First-principles data

LDA predicts that SrS (space group P6₃/mmc) has a calculated band gap of 1.91 eV. Measurements on SrS (Fm-3m) find a band gap of 4.32 eV (an indirect gap, at an unstated temperature).

r2SCAN+SOC predicts that La₂RuPd (110) (space group Fm3̄m) (thickness t = 12.6 Å) has a calculated band gap of 0.00 eV.

HSE03 predicts that Hf₂TaNbGe₂ (space group Immm) has a calculated band gap of 0.00 eV.

HSE06 predicts that Pb₃Hg₃SeTe₄S (space group Cm) has a calculated band gap of 0.88 eV.

optB88-vdW predicts that the (100) surface of Hf2PdGe2 (space group P4/mbm) (6.5 Å film) has a calculated band gap of 0.00 eV.

HSE06 gives Mn₂FeSn (110) (space group F4̄3m) (thickness t = 6.3 Å) a calculated band gap of 0.00 eV.

GGA-PBEsol gives the (100) surface of CsNa2CuS2 (space group I4/mmm) (4.9 Å film) a calculated band gap of 1.56 eV.

HISS predicts that anticotunnite Mg₂Si has a calculated band gap of 0.00 eV. Experimentally, Mg2Si (antifluorite, Fm-3m) has a band gap of 0.77 eV (0 K).

LDA predicts that Tl₂ZnSiTe₄ (100) (space group I4̄2m) (thickness t = 4.2 Å) has a calculated band gap of 0.71 eV.

mTASK gives the (010) surface of imiterite (Ag2HgS2) (space group P21/c) (15.7 Å film) a calculated band gap of 1.57 eV.

HSE06 gives In₂GaAsSb₂ (space group I4̄m2) a calculated band gap of 0.20 eV.

HSE06 gives Be₃ZnCd₂Se₃Te₃ (101̄0) (space group P31m) (thickness t = 18.3 Å) a calculated band gap of 2.53 eV.

GGA-PBEsol gives the (001) surface of Sc2Ge (space group P4/nmm) (22.3 Å film) a calculated band gap of 0.00 eV.

HSE06 predicts that CoSn₄ (110) (space group I4₁/acd) (thickness t = 8.7 Å) has a calculated band gap of 0.00 eV.

HSE12s gives Ba₄AsSe₂ (110) (space group Cmcm) (thickness t = 8.7 Å) (remark: doubtful: the gap is so narrow that the bands may be crossed or inverted) a calculated band gap of 0.10 eV.

HSE06 gives BeNaAgSiSe₄ (space group I4̄) a calculated band gap of 2.68 eV.